Computed values

At the DFT-r2SCAN level, GaScO3 [R-3c, #167] (remark: without LO-TO splitting) shows a maximum zone-center phonon frequency (no LO-TO splitting) of 678 cm⁻¹.

According to DFT-r2SCAN, Mn2PtPd5 [P4/mmm] has an electronic density of states near the Fermi level (within about 0.2 eV) of 0.809 states/eV per atom, a near-E_F spin polarization of -22.52 % and a largest local spin magnetic moment μ_spin of 4.152 Bohr magnetons.

According to PET-OMat-S (machine-learned potential), CoTaSi2 [Pmmm, #47] (remark: without LO-TO splitting) has a maximum zone-center phonon frequency (no LO-TO splitting) of 371 cm⁻¹.

At the DFT-PBEsol level, lead bromide [Pnma, #62] (on the lattice of PbCl2) shows a static k value of 26.0. In the lab, unstrained PbBr2 (C23, Pnma) shows a static permittivity of 30 (at 0.5 to 1 MHz).

At the DFT-PBEsol level, PtInSn [P-4m2] shows an average volume per atom of 21.9 Å^3/atom.

According to bond-order (force field), Cd5ZnTe6 [P3m1, #156] (+1.5% biaxial strain in the (11-20) plane) has an average volume per atom of 33.5 Å^3/atom.

According to DFT-PBE, PdAuSn8 [C222] (+1% biaxial strain in the (001) plane) has an average in-plane stress (tensile positive) of 0.740 GPa.

According to DFT-PBE, rock-salt scandium nitride has an average volume per atom of 11.5 Å^3/atom. In the lab, it shows a volume of 11.46 Å³/atom (diffraction).

According to GFN1-xTB (tight binding), ordered Sn0.0625Si0.4375Ge0.5 [Cm, #8] (-1.2% biaxial strain in the (100) plane) has an average volume per atom of 23.2 Å^3/atom.

At the DFT-r2SCAN level, Ba2TiPbO6 [Amm2, #38] (+3% biaxial strain in the (001) plane, other dimensions held) (remark: doubtful) shows a m_h* (harmonic average over directions) of 1.360 m_0 and a ΔE vs. the undeformed cell of 23.10 meV per atom.

At the PBE0 level, B6N5P [P-6m2, #187] (at 8 GPa) shows a calculated direct gap E_g,dir of 0.800 eV.

At the optB86b-vdW level, GaY4N5 [R3m, #160] (remark: doubtful) shows a m_h* (harmonic average over directions) of 6.022 m_0.

At the DFT-PBEsol level, Ge5Si [P2/m, #10] shows a calculated direct gap E_g,dir of 0.398 eV.

At the SevenNet-l3i5 (machine-learned potential) level, CsRbO [F-43m, #216] (-1.5% biaxial strain in the (001) plane) shows an average volume per atom of 28.7 Å^3/atom.

At the DFT-PBEsol level, Pt4SiPb3 [Pm, #6] shows an E_form of -0.25 eV per atom.

According to DFT-PBEsol, R8 silicon (remark: without LO-TO splitting) has a maximum zone-center phonon frequency (no LO-TO splitting) of 483 cm⁻¹. Measurements on Si (Fd-3m) find a highest zone-centre phonon of 520 cm⁻¹ (Raman scattering).